Computed values

When Li2H4O2BrI (Pmm2) (+1% uniaxial strain along [001]) is calculated with LDA, the volume per atom is 12.9 A^3/atom. When 2H-NbS2 (P6_3/mmc, no. 194) (+3% [11-20] uniaxial strain, lateral dimensions fixed) is calculated with HSE06+D3(BJ), the computed band gap is 0.00 eV. Experiment gives unstrained NbS2 (P63/mmc) a band gap of 0 eV (a metal, no gap). When Mg3NSb (Pm-3m) (on the lattice of Mg3NBi) is calculated with PBEsol0, the computed lowest direct bandgap is 2.214 eV. Experimentally, Mg3NSb (Pm-3m) has a smallest direct gap of 1.3 eV (film, 295 K, optical absorption onset). We ran PBEsol on tetragonal Zr2CuH2 (I4/mmm, no. 139) and found that its DOS within ~0.2 eV of EF is 0.691 states/eV per atom, its direction-averaged Drude plasma frequency is 4.001 eV, its ħω_p,ab is 4.155 eV, its Drude plasma frequency for light polarized along c is 3.673 eV, its ⟨ρλ⟩ (orientational average) is 10.25 10⁻¹⁶ Ω m² and its basal-plane ρλ is 9.415 10⁻¹⁶ Ω m².